[DFT-PBEsol] Ga3YN4 (P-43m, cubic), zinc dopant on an yttrium site (Zn_{Y}), 1 in 4: cell parameter a = 4.643 Å, average of the 4 shortest interatomic distances from the doping site = 2.004 Å, volume change per atom = -2.789 %
[DFT-r2SCAN] wolframite-type ScNbO4 (P2/c, monoclinic): cell parameter a = 4.828 Å, unit-cell edge length b = 5.695 Å, c = 5.101 Å, ρ_calc = 4.781 g/cm^3, ⟨dNN⟩ = 1.944 Å, ∠(a, c) of the conventional cell = 91.13 °
[DFT-PBEsol] Hf2CN (P4/mmm, tetragonal): cell parameter a = 3.221 Å, c = 4.552 Å, ρ_calc = 13.47 g/cm^3, ⟨dNN⟩ = 2.276 Å, smallest interatomic separation = 2.276 Å
[PBE+D3(BJ)] Zn2PCl (P3m1, trigonal): cell parameter a = 3.954 Å, c = 6.542 Å, ρ_calc = 3.696 g/cm^3, ⟨dNN⟩ = 2.337 Å, average distance d_avg from Cl to the 3 nearest atoms = 2.554 Å
[DFT-PBEsol] MnFeTi2O6 (R3, rhombohedral), cobalt dopant on a manganese site (Co_{Mn}), 1 in 4: cell parameter a = 4.999 Å, c = 13.88 Å, average of the 6 shortest interatomic distances from the doping site = 2.048 Å, volume change per atom = -1.047 %
[DFT (LDA)] ordered Na0.5Li0.5Ta0.5Nb0.5O3 (R3, rhombohedral): cell parameter a = 5.269 Å, c = 13.65 Å, ρ_calc = 6.069 g/cm^3, ⟨dNN⟩ = 1.958 Å, average distance d_avg from Nb to the 6 nearest atoms = 1.977 Å, average distance d_avg from Ta to the 6 nearest atoms = 1.976 Å
[DFT-PBE] HfTi2N3 (P-3m1, trigonal), boron dopant on a nitrogen site (B_{N}) (next to 3 Hf and 3 Ti), 1 in 12: cell parameter a = 3.109 Å, c = 7.521 Å, average of the 6 shortest interatomic distances from the doping site = 2.213 Å, volume change per atom = 1.451 %
[DFT-PBE] NbAsO5 (P4/nmm): cell parameter a = 6.755 Å, ρ_calc = 4.308 g/cm^3, ⟨dNN⟩ = 1.719 Å, average distance d_avg from Nb to the 5 nearest atoms = 1.945 Å
[PBE+D3(BJ)] ordered In0.5Ga0.5Se (P3m1, trigonal), phosphorus dopant on a selenium site (P_{Se}) (site 3 of 4), 25% P: cell parameter a = 3.908 Å, c = 15.53 Å, average of the 3 shortest interatomic distances from the doping site = 2.336 Å, volume change per atom = -4.100 %
[r²SCAN+D3(BJ)] TiSn2Se6 (P-3m1), As substituting for Se (site 3 of 3), 1 in 24: cell parameter a = 3.736 Å, c = 18.59 Å, average of the 3 shortest interatomic distances from the doping site = 2.706 Å, volume change per atom = -0.147 %
[DFT-PBEsol] zeta-Nb4C3: cell parameter a = 3.123 Å, c = 30.43 Å, ρ_calc = 7.904 g/cm^3, ⟨dNN⟩ = 2.181 Å, smallest interatomic separation = 2.149 Å [experiment: a = 3.14, c = 30.1 Å (laitakarite type)]
[rev-vdW-DF2] BAs (P-6m2, hexagonal), germanium dopant on an arsenic site (Ge_{As}) (site 1 of 2), 25% Ge: cell parameter a = 3.429 Å, c = 6.278 Å, average of the 3 shortest interatomic distances from the doping site = 1.980 Å, volume change per atom = -12.81 %
[DFT-PBEsol] ordered Mg0.75Cd0.25O (P4/mmm, tetragonal), fluorine dopant on an oxygen site (F_{O}) (site 2 of 3), under -1% of biaxial strain in the (001) plane, 1 in 16: cell parameter a = 4.352 Å, c = 4.516 Å, average of the 6 shortest interatomic distances from the doping site = 2.297 Å, volume change per atom = 1.906 %
[DFT-PBE] KPt2Se3 (R-3m, rhombohedral), iridium dopant on a platinum site (Ir_{Pt}) (6-fold site), 1 in 8: cell parameter a = 7.525 Å, c = 19.63 Å, average of the 6 shortest interatomic distances from the doping site = 2.527 Å, volume change per atom = -0.474 %
[DFT-PBEsol] Sc2Pt3Si2, (010) film, about 13 Å thick: cell parameter a = 4.027 Å, unit-cell edge length b = 6.329 Å, ⟨dNN⟩ = 2.523 Å, vertical height h between the lowest and highest atoms = 11.45 Å
[DFT-r2SCAN] LiMgPtSn (F-43m): cell parameter a = 6.433 Å [experiment: a = 6.368 Å (powder X-ray diffraction)]
[DFT-PBEsol] ordered Pb3SnSe1.5Te2.5 (Amm2, orthorhombic): cell parameter a = 4.442 Å, unit-cell edge length b = 8.882 Å, c = 25.10 Å, ρ_calc = 7.900 g/cm^3, ⟨dNN⟩ = 3.076 Å, average distance d_avg from Sn to the 6 nearest atoms = 3.128 Å
[DFT-PBEsol] zinc-blende Sn0.5Ge0.5: cell parameter a = 6.112 Å, ρ_calc = 5.567 g/cm^3, ⟨dNN⟩ = 2.646 Å, average distance d_avg from Sn to the 4 nearest atoms = 2.646 Å
[DFT-PBEsol] GeO2 (P4_32_12, tetragonal): cell parameter a = 4.954 Å, c = 7.211 Å, ρ_calc = 3.927 g/cm^3, ⟨dNN⟩ = 1.770 Å, smallest interatomic separation = 1.770 Å [experiment: a = 4.99, c = 7.06 Å (α-cristobalite type); GeO2 (amorphous, vitreous): density = 3.637 g/cm³ (298 K)]
[DFT-PBE] orthorhombic ZnSiN2 (Pna21), B substituting for Si, 1 in 8: cell parameter a = 5.245 Å, unit-cell edge length b = 6.277 Å, c = 5.021 Å, average of the 4 shortest interatomic distances from the doping site = 1.612 Å, volume change per atom = -2.223 %
[DFT-PBE] BeGeAs2 (R3m, rhombohedral), silicon dopant on a germanium site (Si_{Ge}), 1 in 7: cell parameter a = 3.859 Å, c = 18.86 Å, average of the 4 shortest interatomic distances from the doping site = 2.406 Å, volume change per atom = -0.714 %
[DFT-r2SCAN] C15 HfZn2 (Fd-3m, cubic), indium dopant on a zinc site (In_{Zn}), 1 in 16: cell parameter a = 7.329 Å, average of the 6 shortest interatomic distances from the doping site = 2.679 Å, volume change per atom = 2.215 %
[DFT-PBE] Mg2Zn (I4/mmm, tetragonal): cell parameter a = 3.163 Å, c = 11.81 Å, ρ_calc = 3.205 g/cm^3, ⟨dNN⟩ = 2.868 Å, smallest interatomic separation = 2.868 Å
[DFT-PBE] Ga5Al3N8 (P3m1), Ge substituting for Ga (site 2 of 5), 1 in 15: cell parameter a = 3.190 Å, c = 20.76 Å, average of the 4 shortest interatomic distances from the doping site = 1.923 Å, volume change per atom = 0.822 %
[DFT-PBEsol] In7As6Sb (R3m, rhombohedral), mercury dopant on an indium site (Hg_{In}) (site 1 of 7), 14.3% Hg (remark: doubtful: the k-mesh, or the interpolation on it, may be too coarse): cell parameter a = 4.334 Å, c = 74.96 Å, average of the 4 shortest interatomic distances from the doping site = 2.642 Å, volume change per atom = -0.190 %
[DFT-PBEsol] tetragonal PtS, arsenic dopant on a sulfur site (As_{S}), under -1% of biaxial strain in the (001) plane, 1 in 16: cell parameter a = 3.439 Å, c = 6.175 Å, average of the 4 shortest interatomic distances from the doping site = 2.371 Å, volume change per atom = 0.913 %
[DFT-PBEsol] ordered WGe0.5Si1.5 (Cmmm, orthorhombic), vanadium dopant on a tungsten site (next to 10 Si), 1 in 8: cell parameter a = 6.435 Å, unit-cell edge length b = 15.80 Å, c = 3.218 Å, average of the 10 shortest interatomic distances from the doping site = 2.572 Å, volume change per atom = -0.745 %
[DFT-PBEsol] Sr2PtAgAs2 (P-6m2, hexagonal), magnesium dopant on a silver site (Mg_{Ag}), 1 in 4: cell parameter a = 4.361 Å, c = 8.702 Å, average of the 3 shortest interatomic distances from the doping site = 2.507 Å, volume change per atom = 0.576 %
[DFT-r2SCAN] ZnCr2Se4 (Fd-3m): cell parameter a = 10.53 Å [experiment: a = 10.443 Å (cubic)]
[DFT-PBE] gray antimony (Sb): cell parameter a = 4.377 Å, c = 11.49 Å, ρ_calc = 6.363 g/cm^3, ⟨dNN⟩ = 2.954 Å, smallest interatomic separation = 2.954 Å [experiment: a = 4.307, c = 11.273 Å (rhombohedral, hexagonal axes), density = 6697 kg/m³ (α, 298 K)]
[DFT-PBE] Co3NiSi4 (R3, rhombohedral), manganese dopant on a nickel site (Mn_{Ni}), 1 in 4: cell parameter a = 6.285 Å, c = 7.710 Å, average of the 13 shortest interatomic distances from the doping site = 2.540 Å, volume change per atom = 0.011 %
[PBE+D3(BJ)] HfSSe (Pm, monoclinic), arsenic dopant on a sulfur site (As_{S}) (site 1 of 4), 12.5% As: cell parameter a = 6.340 Å, unit-cell edge length b = 3.666 Å, c = 11.73 Å, average of the 3 shortest interatomic distances from the doping site = 2.679 Å, volume change per atom = -0.835 %